Simulation summary

Task: estimate the DFT (PBEsol) result for MoCu2Al in P63/mmc.
Answer: net magnetic moment 0.21 μB per atom

Task: estimate the DFT (PBEsol) result for Co5Si in Amm2 (remark: doubtful: it relaxed to a cell whose proportions differ from the given one's by over 8%).
Answer: net magnetic moment 1.03 μB per atom

Task: estimate the r2SCAN meta-GGA result for TiFeCoSi in I-4m2.
Answer: net magnetic moment 0.25 μB per atom
When TiFeCoSi (F-43m) is measured, the saturation moment per atom is 0.3108 μB (magnetometry).

Task: estimate the vdW-DF2 result for MnGa2O4 in P-3m1 (remark: not the ground state).
Answer: net magnetic moment 0.68 μB per atom

Q: What does HISS give for Rb2MoF4Br2 in I4/mmm?
A: The net magnetic moment is 0.22 μB per atom.

Q: What does HSE06 hybrid DFT give for Sr2RuGaO6 in Fm-3m (remark: not the ground state)?
A: The net magnetic moment is 0.30 μB per atom.

Q: What does DFT-LDA give for VGeO4 in I-4 (-2% uniaxial strain along [001])?
A: The net magnetic moment is 0.17 μB per atom.

Task: estimate the PBEsol+SOC result for Mn4PtNi in Cmmm (remark: doubtful: the run may have ended in a false, metastable or unconverged electronic or spin state).
Answer: net magnetic moment 0.46 μB per atom

Task: estimate the r²SCAN+SOC result for FeNiCu2 in P4mm.
Answer: net magnetic moment 0.86 μB per atom

Task: estimate the LAK result for Y2TiIn2 in Immm (on the lattice of Y2ScIn2).
Answer: net magnetic moment 0.42 μB per atom

Task: estimate the MN15-L result for Mg2Co3Ga in R-3m.
Answer: net magnetic moment 0.76 μB per atom

Q: What does HSE06 hybrid DFT give for L12 Mn3Ge in Pm-3m (+2% biaxial strain in the (001) plane)?
A: The net magnetic moment is 3.24 μB per atom.
When unstrained Mn3Ge (D0_22, I4/mmm) is measured, the saturation moment per atom is 0.23 μB (298 K, composition Mn3.4Ge).

Task: estimate the mBEEF result for MnRuCoAl in F-43m.
Answer: net magnetic moment 0.76 μB per atom

Task: estimate the DFT (PBEsol) result for Fe2Ga2Ge in C2/m (remark: not the ground state).
Answer: net magnetic moment 0.51 μB per atom

Q: What does rSCAN give for TaCoSn in F-43m (on the lattice of VCoSn)?
A: The net magnetic moment is 0.00 μB per atom.

Task: estimate the optB88-vdW result for MgNiO2 in Pmmm.
Answer: net magnetic moment 0.00 μB per atom

Q: What does AM05 give for Mn2C in Pnnm?
A: The net magnetic moment is 1.51 μB per atom.

Task: estimate the MVS result for PrIrPt in Imma (-3% uniaxial strain along [100]).
Answer: net magnetic moment 0.75 μB per atom

Task: estimate the PBEsol+SOC result for CrNi2 in P63/mmc (on the lattice of CrRh2).
Answer: net magnetic moment 0.25 μB per atom

Q: What does r2SCAN meta-GGA give for PdNiSn in P42/mmc (on the lattice of CuNiSn)?
A: The net magnetic moment is 0.00 μB per atom.

Q: What does DFT (PBEsol) give for NiAs-type CrTe in P63/mmc?
A: The net magnetic moment is 1.70 μB per atom.
Measurements on CrTe (P63/mmc) find a saturation moment per atom of 1.25 μB.

Task: estimate the HSE06 hybrid DFT result for Mg2Co3In in Cmmm.
Answer: net magnetic moment 0.94 μB per atom

Q: What does HSE06 hybrid DFT give for Sm6ZnCu2Al3 in Cmmm?
A: The net magnetic moment is 3.00 μB per atom.

Task: estimate the HSE06 hybrid DFT result for CrMo2Pt6Zn3 in Cmmm (remark: not the ground state).
Answer: net magnetic moment 0.29 μB per atom